Computed values

SnSi$_{3}$C$_{2}$Ge$_{2}$ in Cmm2, no. 35, external pressure of 7.5 GPa / r²SCAN / mean atomic volume 15.3 Å3/atom
CoZr$_{3}$O$_{4}$F$_{6}$ in Fm$\bar{3}$m, no. 225 / PBE+U / unit cell dimension a 10.82 angstrom
tetragonal BaO$_{2}$, +1.5% [110] uniaxial strain / GGA-PBE / electron band mass 0.59 mₑ
SrCo$_{2}$As$_{4}$ in Fddd, no. 70 / GGA-PBE / ΔH$_{f}$ -0.39 eV per atom
Ti$_{3}$Zn in Pmm2, no. 25, under biaxial strain of +0.75% in the (001) plane / WC / average DOS within approximately ±0.2 eV of the Fermi level 1.033 states/eV per atom / mean magnitude of the group velocity on the Fermi surface 1.486 10⁵ m/s / strain-induced change in total energy 1.045 meV atom⁻¹ / average in-plane stress (tensile positive) 1.479 GPa
TiNb$_{2}$TaO$_{8}$ in Pm, no. 6, under biaxial strain of +0.8% in the (010) plane / SevenNet-l3i5 (machine-learned potential) / mean atomic volume 12.0 Å3/atom
Ti2WMoAl12 in I4/mmm, at 6 GPa / EAM (force field) (remark: doubtful: it relaxed to a cell whose proportions differ from the given one's by over 8%) / mean atomic volume 15.9 Å3/atom
Ti$_{3}$V$_{5}$C$_{4}$ in P3m1, no. 156, cell parameters taken from Ti$_{3}$Ta$_{5}$C$_{4}$ / GGA-PBE / mean nearest-neighbour distance 2.260 angstrom / mean first-shell distance at the V site 2.770 angstrom
Au$_{3}$AgIn in P3m1, no. 156, under biaxial strain of +1% in the (0001) plane / PBE+D3 / calculated band gap E$_{g}$ 0.00 eV
hexagonal WO$_{3}$ in P6/mmm, no. 191 / PBE0 / calculated minimum direct band gap 2.939 eV [observed: WO3 (P21/c): smallest direct gap 3.5 eV (direct optical gap, photoelectrochemical)]
Ga$_{3}$LuO$_{6}$ in Cm, no. 8 / PBE+D3 / bulk modulus B$_{0}$ 141 GPa
MnFePd$_{3}$Ni$_{3}$ in P4mm, no. 99, under biaxial strain of -1.5% in the (001) plane / GGA-PBEsol / strain perpendicular to the (001) plane 1.859 %
ordered GaTe$_{0.125}$Se$_{0.875}$ in P3m1, no. 156, under biaxial strain of -1.6% in the (0001) plane / optB88-vdW / calculated minimum direct band gap 0.457 eV
TeMoO$_{6}$ in P4/mmm, no. 123 / PET-MAD-S 1.6 (machine-learned potential) / mean atomic volume 13.6 Å3/atom
SnSi3O8 in C2/m, -1% biaxial strain in the (010) plane / r²SCAN / longest Sn–neighbour distance in the first coordination sphere 2.016 angstrom / strain perpendicular to the (010) plane 0.596 %
MgSnO$_{2}$ in P4mm, no. 99 / HSE06@PBE / calculated band gap E$_{g}$ 2.28 eV
AuAlBr$_{4}$ in R$\bar{3}$m, no. 166 / r²SCAN (remark: doubtful: it includes the strain energy of another functional's geometry) / ΔH$_{f}$ -0.47 eV per atom
TiO$_{2}$ in Pnma, no. 62 / GGA-PBEsol / static dielectric constant ε$_{0}$ 13.3 [observed: TiO2 (rutile, P42/mnm): static permittivity 173 (single crystal, along the principal crystal axis)]
Sr$_{2}$ZrTiO$_{6}$ in Fm$\bar{3}$m, no. 225 / CHGNet 0.3.0 (machine-learned potential) / mean atomic volume 13.5 Å3/atom
WS$_{2}$, ultrathin sheet, +1.5% equibiaxial in-plane strain / LDA (VWN)+SOC / calculated band gap E$_{g}$ 1.46 eV
Al$_{3}$PAsSb in P3m1, no. 156, -2% [11$\bar{2}$0] uniaxial strain / GGA-PBE / strain-induced change in total energy 3.147 meV atom⁻¹ / stress along the uniaxial loading direction (positive for tension) -2.037 GPa
Pd$_{3}$AgAuIn in P3m1, no. 156 / DFT-LDA / average DOS within approximately ±0.2 eV of the Fermi level 0.349 states/eV per atom
Ba2CoMoO6 in Fm-3m, under an applied pressure of 10 GPa / WC / magnetic moment per atom 0.30 μB/atom
ZnSnO$_{2}$ in Pmm2, no. 25, external pressure of 4 GPa / PBE+D3(BJ) / unit cell dimension a 5.464 angstrom / lattice constant b 5.484 angstrom / cell parameter along the c axis 7.790 angstrom / theoretical density 6.149 g cm⁻³ / mean nearest-neighbour distance 2.061 angstrom / d$_{min}$(Sn–first shell) 2.206 angstrom
MnSe in R$\bar{3}$m, no. 166, under biaxial strain of +2% in the (11$\bar{2}$0) plane / DFT-LDA (remark: doubtful: the gap is so narrow that the bands may be inverted) / electron band mass 1.08 mₑ
ScGaAl$_{2}$N$_{4}$ in Cm, no. 8 / GGA-PBE / electron band mass 0.28 mₑ
NiCO$_{3}$ in R$\bar{3}$c, no. 167 / GGA-PBE / largest atomic spin magnetic moment 1.547 μ_B [observed: ordered moment 1.9 μB (for Ni, at 4.5 K, by neutron diffraction, on a powder)]
HfGeO$_{4}$ in P$\bar{4}$m2, no. 115 / GGA-PBEsol / theoretical density 8.395 g cm⁻³ / unit cell dimension a 3.415 angstrom / cell parameter along the c axis 5.344 angstrom
EuSrHfZrO6 in F-43m, at 6 GPa / MACE-MPA-0+D3(BJ) (machine-learned potential) / mean atomic volume 13.8 Å3/atom
Sc$_{2}$InAlN$_{4}$ in Pmmm, no. 47, under biaxial strain of +0.75% in the (001) plane / GGA-PBE / unit cell dimension a 3.153 angstrom / lattice constant b 4.546 angstrom / cell parameter along the c axis 6.313 angstrom / theoretical density 5.280 g cm⁻³ / mean nearest-neighbour distance 2.179 angstrom / d$_{min}$(N–first shell) 2.102 angstrom
ordered Ge$_{0.5}$Si$_{0.5}$O$_{2}$ in Cmmm, no. 65, under +4.5% shear between [010] and [100] / DFT-LDA / strain-induced change in total energy 4.404 meV atom⁻¹ / τ$_{shear}$ 3.765 GPa
rock-salt HfN / CHGNet 0.3.0 (machine-learned potential) / mean atomic volume 11.6 Å3/atom [observed: volume 11.53 Å³/atom (diffraction)]